First-principles data

compound, space group, system, method, remark, result, experiment
double perovskite Sr2CuTeO6, -, -, r2SCAN+rVV10, the magnetic order is undecided, net moment 0.10 μB per atom, -
CaCdO2, "P4/mmm, #123", -, HISS, -, calculated band gap by HISS 2.65 eV; calculated excess of the least direct gap over the band gap by HISS 1.17 eV, "Cd0.5Ca0.5O (alloy, Fm-3m): optical gap = 2.83 eV"
Zr3BiTe, P4/nmm, -, r2SCAN+rVV10, -, volume 25.5 Å³ per atom, -
HoAgS2, "P3m1, #156", -, r2SCAN+rVV10, -, density 6.17 g/cm³; energy above competing phases 18 meV/atom, -
Ba2NiUO6, Fm-3m, -, r2SCAN+U, -, energy of formation -2.94 eV per atom, -
La3Ni2Cu3, "Cmcm, #63", -, r2SCAN, -, energy of formation -0.22 eV per atom, -
Sc4Nb4(TeO4)(PO4)8(SO4)3, P1, -, r2SCANh, -, net moment 0.00 μB per atom, -
Ta2NbTe6, Cm, -, r2SCAN+D4, -, volume 27.0 Å³ per atom, -
GeNb2O6, "C2/c, #15", Hf_Nb, "r2SCAN, against HSE06's band edges", -, "defect's donor level, below the conduction-band bottom 1.92 eV; defect's acceptor level, above the valence-band top 0.81 eV; defect's deepest level, from the nearer band edge 0.81 eV; peak of the defect's emission 1.14 eV; defect's classical barrier to capture 0.38 eV", -
(11-22)-oriented Zr5Pb3Sn surface, "P6_3/mcm, #193", -, r2SCAN, -, work function 4.04 eV, -
SrCa2Al2O6, "R-3m, #166", -, r2SCAN+rVV10, -, energy of formation -3.29 eV per atom, -
Sr2AlO3Br, P21/c, -, r2SCAN, -, density 4.02 g/cm³; energy above competing phases 46 meV/atom; cohesive energy 5.45 eV/atom, -